First-principles data

PBE run on Cr₅Ge₃ (I4/mcm, tetragonal) finished: heat of formation = 0.0 eV/atom
r2SCAN run on NaYbS₂ (R-3m, rhombohedral) finished: heat of formation = -1.9 eV/atom
BEEF-vdW, with its ensemble's spread run on LaPt (Cmcm, orthorhombic) finished: heat of formation = -1.2 eV/atom; vs expt.: formation enthalpy -199 kJ/mol, or -1.03 eV/atom (298 K, high temperature calorimetry)
vdW-DF2 run on Heusler Pd₂MnSn finished: heat of formation = -0.2 eV/atom
r²SCAN+rVV10 run on K₃SmAs₂S₈ (C2/c, monoclinic) finished: heat of formation = -1.1 eV/atom
optB86b-vdW run on 2H-zinc(II) sulfide finished: heat of formation = -0.8 eV/atom; vs expt.: ZnS (phase not stated): formation enthalpy -48.5 kcal/mol (298 K)
r2SCAN run on gamma-silicon nitride finished: heat of formation = -1.1 eV/atom; vs expt.: formation enthalpy -1.149 eV/atom (powder, oxide melt drop solution calorimetry)
revTPSS run on cubic perovskite thallium manganese chloride (Pm-3m, cubic) finished: heat of formation = -1.1 eV/atom
r²SCAN+rVV10 run on Heusler Ni₂HfGa finished: heat of formation = -0.6 eV/atom
vdW-DF-cx run on matlockite-type strontium fluoride chloride (P4/nmm, tetragonal) finished: heat of formation = -3.4 eV/atom
revPBE+D3 run on CsErZnSe₃ (Cmcm, orthorhombic) finished: heat of formation = -1.4 eV/atom
B3LYP run on AlB2-type MnB2 (P6/mmm) finished: heat of formation = -0.2 eV/atom; vs expt.: formation enthalpy -94.2 kJ/mol (298 K)